Calculated properties

- B2PSb [I-42d]: PET-MAD-S 1.6 (machine-learned potential) volume 14.4 Å³ per atom
- Al2CrNb3B2 [P3m1]: TPSS volume 14.3 Å³ per atom
- Zn4PdPt5 [P4/mmm]: MACE-MPA-0 (machine-learned potential) volume 14.7 Å³ per atom
- Sn5C4Si3 [P3m1]: PBEsol volume 17.3 Å³ per atom
- BaGa2B2O7 [R32]: MACE-MPA-0 (machine-learned potential) volume 16.2 Å³ per atom; vs observed: BaGa2B2O7 (Cmcm): volume = 12.36 Å³/atom (diffraction)
- PbCo2Mn [Fm-3m], uniaxial strain ε = +0.75% along [001]: MS-B86bl volume 14.0 Å³ per atom
- FeGaIn [Pmmm], spins alternating (010) planes: PBEsol volume 16.8 Å³ per atom
- purple plague (gold dialuminide), uniaxial strain ε = -1% along [110]: MACE-MPA-0 (machine-learned potential) volume 18.5 Å³ per atom; vs observed: unstrained AuAl2 (Fm-3m): volume = 18.00 Å³/atom (diffraction)